Calculated properties

Calculations on Cd3MgSe2Te2 [Amm2, orthorhombic] with DFT-PBEsol yield a lowest Γ-point phonon frequency excluding acoustic modes (imaginary reported as negative) of 29.94 cm⁻¹.

With SevenNet-0 (machine-learned potential), we obtain for CoGaIrSc [F-43m, cubic] a vL (polycrystal) of 4.385 km s⁻¹, a polycrystalline shear wave velocity of 1.528 km s⁻¹ and a Debye temperature ΘD from the average sound velocity of 211.6 K.

With HSE12+SOC, we obtain for LuTaS4 [C2/c] a theoretical band gap of 1.40 eV.

With DFT-HSE06, we obtain for CCuTaTi [R3m, rhombohedral] a DOS within ~0.2 eV of EF of 0.291 states/eV per atom and a Fermi velocity averaged over the Fermi surface of 3.633 10⁵ m/s.

Calculations on Ag2Au4CdZn [I4/mmm, tetragonal] (+1% [110] uniaxial strain) with r²SCAN+SOC yield a DOS within ~0.2 eV of EF of 0.280 states/eV per atom.

With optPBE-vdW, we obtain for Y4GePTe2 [P2/m] a volume of 27.0 Å³ per atom.

Calculations on BiNaO6Zr2 [R3, rhombohedral] with r²SCAN+D3(BJ)-ATM (remark: without LO-TO splitting) yield a highest Γ-point phonon frequency of 779 cm⁻¹.

With DFT-PBEsol, we obtain for GaIn4N2Sb3 [R3m, rhombohedral] (remark: without LO-TO splitting) a highest Γ-point phonon frequency of 550 cm⁻¹.

Calculations on Cs2PdBr4 [I4/mmm] with SCAN yield a theoretical band gap of 1.80 eV.

Calculations on tantalum [Im-3m, cubic] (+2% [001] uniaxial strain) with AM05 yield a DOS within ~0.2 eV of EF of 1.363 states/eV per atom, a Fermi velocity averaged over the Fermi surface of 5.845 10⁵ m/s, an orientationally averaged unscreened plasma frequency of 8.784 eV, a ħω_p,ab of 8.886 eV, a c-axis unscreened plasma energy of 8.576 eV and an orientationally averaged ρλ figure of merit of 4.271 10⁻¹⁶ Ω m². In the lab, unstrained Ta (Im-3m) shows a plasma energy of 7.2 eV (295 K, Drude fit) and a plasma energy of 6.2 eV.

Calculations on Au4K2Rb2S3Se [Imm2, orthorhombic] with TASK yield a CBM effective mass of 0.49 m_e.

With DFT-PBEsol, we obtain for Pb5Sn3 [R3m] (remark: without LO-TO splitting) a highest Γ-point phonon frequency of 144 cm⁻¹.

Calculations on B5N4P [I-4m2] with DFT-HSE06 yield a theoretical band gap of 1.39 eV.

With BLYP, we obtain for CoPd7 [Fm-3m, cubic] an electron spin polarization in an energy window around EF of -48.80 % and a largest local spin magnetic moment μ_spin of 2.114 Bohr magnetons.

With r²SCAN+SOC, we obtain for Ir5Pt3 [P4/mmm, tetragonal] (at 7.5 GPa) a DOS within ~0.2 eV of EF of 1.198 states/eV per atom.

Calculations on β-Mg2P2O7 [C2/m] with DFT-HSE06 yield a theoretical direct gap Eg,dir of 7.762 eV.

Calculations on AgCu4Pt4Ti [Pmmm, orthorhombic] (at 20 GPa) with optB88-vdW yield a DOS within ~0.2 eV of EF of 0.484 states/eV per atom.

Calculations on BaBeHP [P3m1, trigonal] with r²SCAN0 yield a theoretical band gap of 2.97 eV.

Calculations on Al5AsP4 [I-4m2, tetragonal] with DFT-PBEsol yield an E_form of -0.55 eV per atom.

Calculations on Ti6TeSe3 [Amm2] with rVV10 yield a DOS within ~0.2 eV of EF of 0.579 states/eV per atom.

Calculations on RbAg2YCl6 [R-3] with TM yield a theoretical direct gap Eg,dir of 3.377 eV.

With PBEsol+D3(BJ), we obtain for MgSe4Zn3 [R3m, rhombohedral] a theoretical band gap of 1.28 eV.

Calculations on titanium triselenide [P2_1/m, monoclinic] with DFT (LDA) (remark: without LO-TO splitting) yield a highest Γ-point phonon frequency of 320 cm⁻¹.

Calculations on Cd2MgO4Zn [Pmm2, orthorhombic] with DFT-r2SCAN yield a volume of 13.9 Å³ per atom.